Calculated properties

Q: What does DFT (PBEsol) give for CuAgHgSnTe$_{4}$ in I$\bar{4}$, no. 82 (+1.5% isotropic strain within the (001) plane)?
A: The calculated VBM–CBM gap is 0.00 eV.

Task: estimate the DFT (r2SCAN) result for Rb$_{2}$Cu$_{2}$HfTe$_{4}$ in C2/m, no. 12.
Answer: calculated VBM–CBM gap 0.00 eV

Q: What does SCAN+rVV10 give for Ba5Ga6 in P-6m2 (on the lattice of Ba5Al6)?
A: The calculated VBM–CBM gap is 0.00 eV.

Q: What does hybrid DFT (HSE06) give for HfTi$_{2}$Pt$_{4}$Sb$_{4}$ in Fmm2, no. 42?
A: The calculated VBM–CBM gap is 1.59 eV.

Q: What does evGW0@r2SCAN give for Rb$_{2}$CaMgSb$_{2}$ in P$\bar{4}$m2, no. 115 ([001] axis strained uniaxially by +1%)?
A: The calculated VBM–CBM gap is 2.19 eV.

Task: estimate the DFT (PBEsol) result for LaAlTiO$_{5}$ in C2/c, no. 15 (-3% isotropic strain within the (001) plane).
Answer: calculated VBM–CBM gap 3.37 eV

Q: What does hybrid DFT (HSE06) give for Cs$_{2}$NaAlI$_{6}$ in P$\bar{3}$m1, no. 164?
A: The calculated VBM–CBM gap is 2.81 eV.

Q: What does DFT-LDA give for AgCd$_{2}$GaSe$_{4}$ in Cm, no. 8 (+2% isotropic strain within the (010) plane)?
A: The calculated VBM–CBM gap is 0.00 eV.
Experiment gives unstrained AgCd2GaSe4 (Pmn21) a band gap of 1.7 eV (293 K, optical absorption edge).

Task: estimate the PBE0 result for CsAsCl$_{6}$ in R$\bar{3}$m, no. 166.
Answer: calculated VBM–CBM gap 3.17 eV

Q: What does hybrid DFT (HSE06) give for Ir3Pt2Al5 in P4/mmm (+2% biaxial strain in the (001) plane)?
A: The calculated VBM–CBM gap is 0.00 eV.

Q: What does hybrid DFT (HSE06) give for TiZrO$_{4}$ in C2/m, no. 12 (uniaxial ε_[001] = +3%, ε$_{⊥}$ = 0)?
A: The calculated VBM–CBM gap is 4.64 eV.
Measurements on unstrained TiZrO4 (alloy, Pbcn) find a band gap of 3.65 eV (diffuse reflectance at room temperature).

Task: estimate the evGW0@r2SCAN result for Ga$_{2}$BPAs$_{2}$ in Imm2, no. 44.
Answer: calculated VBM–CBM gap 1.10 eV